GW (G₀W₀@r²SCAN) predicts that thorium nitride fluoride (space group R-3m) has a computed Eg (direct) of 3.57 eV, a computed fundamental gap including spin–orbit effects of 3.55 eV and a computed smallest same-k valence-to-conduction gap with SOC of 3.55 eV. As measured, it has a band gap of 3.0 eV (approximate experimental value).
r²SCAN+SOC predicts that CaCo₅Ge₃ (space group Cmcm) has a m_orb(Ca) for M ∥ a of -0.002 μB and a Ca orbital magnetic moment (spin quantization axis along b) of -0.002 μB.
r²SCAN predicts that SrIrF5 (space group C2/c) has a magnitude of e²qQ/h at the Ir site of 484 MHz and a highest nuclear quadrupole resonance frequency of iridium of 274 MHz.
r²SCAN+SOC gives Ni₆AgAl (space group P4/mmm) a magnetocrystalline anisotropy constant of 0.49 MJ/m³, a magnetic anisotropy ΔE of 0.047 meV per magnetic atom, a magnetocrystalline anisotropy field μ₀H_A of 3.4 T, a dimensionless magnetic hardness (κ) of 2.17 and a theoretical (BH)_max of 26 kJ/m³.
HSE predicts that a pair made of interstitial O and Nb on the Hf site in monoclinic hafnia (space group P2₁/c) (remark: the host may rearrange around Nb_Hf–O_i(-3)) has an Eb (positive means attraction) for Fermi energy at the conduction band edge of -0.07 eV.
r²SCAN predicts that YMg₂Pt (space group Cmcm) has a Vzz at the Pt nucleus of -13.3 ×10²¹ V/m² and an EFG asymmetry parameter η at the Pt site of 0.99.
r²SCAN predicts that IrSi₆₄ (space group R-3m) has a Vzz at the Ir nucleus of 35.1 ×10²¹ V/m², an EFG asymmetry parameter η at the Ir site of 0.00, a magnitude of e²qQ/h at the Ir site of 692 MHz and a highest nuclear quadrupole resonance frequency of iridium of 346 MHz.
r²SCAN gives the 99Ru Mössbauer spectrum of FeRuAl2 (space group I4/mmm) a Ru Mössbauer isomer shift with respect to ruthenium metal of -0.29 mm/s, a Ru quadrupole coupling constant of 0.38 mm/s, a Vzz at the Ru nucleus of 4.96 ×10²¹ V/m² and an EFG asymmetry parameter η at the Ru site of 0.00.
r²SCAN predicts that the Mössbauer signal from 197Au nuclei in LaPd₅Au₂ (space group I4/mmm) has a ΔEQ(Au) of -0.04 mm/s, a Vzz at the Au nucleus of -0.37 ×10²¹ V/m² and an EFG asymmetry parameter η at the Au site of 0.00.
PBE0 gives alpha-GeTe (space group R3m) a single-crystal elastic constant C33 of 33.3 GPa, a single-crystal elastic constant C44 of 31.2 GPa and a single-crystal elastic constant C66 of 36.3 GPa.
r²SCAN+U predicts that La₂Fe₂O₇ (space group Fd-3m) has a second-order elastic constant C44 of 33.6 GPa.
r²SCAN+SOC gives TaCoAu (space group I4mm) a Ta orbital moment for magnetization along [0 1 0.82] of 0.002 μB, a Co orbital moment for magnetization along [0 1 0.82] of 0.101 μB, a Ta orbital moment for magnetization along [0 1 −0.18] of 0.001 μB and a Co orbital moment for magnetization along [0 1 −0.18] of 0.077 μB.